PET-OMAD-S (machine-learned potential) run on ZrTiPd (101) [P4/mmm, tetragonal], slab thickness = 12.2 Å finished: surface energy σ = 2.0 J/m2
PET-OMat-S (machine-learned potential) run on Nb8Co12GaSiGe2 [P3m1] finished: B_0 = 193 GPa
N12 run on Sc2ZnGa (110) [Fm-3m, cubic], slab thickness = 4.7 Å finished: WF = 3.4 eV
OFR2 run on CdI2-type zirconium ditelluride, tantalum atom occupying a zirconium lattice site (TaZr), on 1 of 9 sublattice sites finished: density of states within about 0.4 eV of the Fermi energy = 0.359 states/eV per atom
DFT (LDA) run on Pd2CoCuIn8 [I4/mmm, tetragonal] finished: volume = 20 A^3/atom
hybrid DFT (HSE06) run on bcc Fe [Im-3m], (110) surface, 11.8 Å film finished: calculated bandgap energy = 0.0 eV; vs experiment: bulk Fe (Im-3m): band gap = 0 eV (a metal, no gap)
GAM run on In4TeSe2S, sheet (remark: doubtful: it includes the strain energy of another functional's geometry) finished: ΔE_mix vs. isostructural 2D In4Se3S and 2D In4Te3S = 0.176 meV per atom
HISS run on InGa3AsSb3 [R3m], (11-20) surface, 10.8 Å film (remark: doubtful: this k-mesh is coarse for a metal) finished: ionization energy = 5.2 eV
PET-OMat-S (machine-learned potential) run on Ru5Ni2Al7 [P4/mmm, tetragonal] finished: elastic stiffness constant C44 = 111.0 GPa, VRH Poisson's ratio = 0.273
PET-MAD-S 1.6 (machine-learned potential) run on Ta2WRu [Fm-3m], neutral W vacancy, 32-atom cell, from the pure elements finished: formation energy E_f = 1.6 eV
hybrid DFT (HSE06) run on Mn3TeO8 [P2], neutral O vacancy (site 3 of 4), 24-atom cell finished: total spin magnetic moment of the cell = 22 μ_B, maximum atom-resolved spin moment = 3.570 μ_B
hybrid DFT (HSE06) run on CsKCd2P2 [P-3m1, trigonal], neutral cesium vacancy (VCs), 24 atoms per supercell, pure elements as reference (remark: doubtful: it includes the strain energy of another functional's geometry) finished: formation energy E_f = 2.1 eV